Calculated properties

Crystal & Symmetry & Case & Method & Calculated bandgap energy [eV] & experiment \\
\hline
trigonal WTa$_{2}$ & P$\bar{3}$m1, no. 164 & (11$\bar{2}$0) facet, slab thickness = 9.1 Å & HSE06 & 0.0 & - \\
tetragonal Rh$_{4}$RuHf$_{5}$ & P4/mmm, no. 123 & - & HSE06 & 0.0 & - \\
CaZrIr2Al & I-4m2 & (100) surface, 8.4 Å film & HSE06 & 0.0 & - \\
Ti7Ni6 & R-3m & (10-11) surface, 12.3 Å film & HISS & 0.0 & - \\
monoclinic AuPdCa$_{2}$ & P2$_{1}$/m, no. 11 & (0 1 0) facet, slab thickness = 6.7 Å & HSE06 & 0.0 & - \\
Hf5C4N & Immm & (010) surface, 6.9 Å film & r²SCAN & 0.0 & - \\
RuIr & I41/amd & (110) surface, 5.4 Å film & MS-PBEl & 0.0 & - \\
hexagonal Ga$_{5}$Sr & P6/mmm, no. 191 & - & HSE06 & 0.0 & - \\
Sn2Mo2S5Se3 & Cm & sheet, 2 layers & TM & 0.2 & - \\
orthorhombic InAgMg$_{2}$Ba & Fmm2, no. 42 & - & BLYP & 0.0 & - \\
tetragonal Pt$_{5}$Fe & P4/mmm, no. 123 & (1 1 0) facet, slab thickness = 3.9 Å & HSE06 & 0.0 & - \\
orthorhombic VYO$_{3}$ & - & (1 0 0) facet, slab thickness = 8.4 Å & HSE06 & 2.5 & bulk VYO3 (perovskite, Pnma): band gap 1.7 eV (single crystal, RIXS at O K edge) \\
tetragonal Ta$_{5}$Sb$_{4}$ & I4/m, no. 87 & (0 0 1) facet, slab thickness = 7.0 Å & PBEsol & 0.0 & - \\
tetragonal ZnNi$_{2}$Co & I4/mmm, no. 139 & (1 0 0) facet, slab thickness = 7.1 Å & SOGGA & 0.0 & - \\
tetragonal Mo$_{2}$NbTa & P4/mmm, no. 123 & (1 1 0) facet, slab thickness = 4.5 Å & HSEsol+SOC & 0.0 & - \\
hexagonal PtSrAs & P$\bar{6}$m2, no. 187 & - & HSE06 & 0.0 & PtSrAs (P63/mmc): band gap 0 eV (a metal, no gap) \\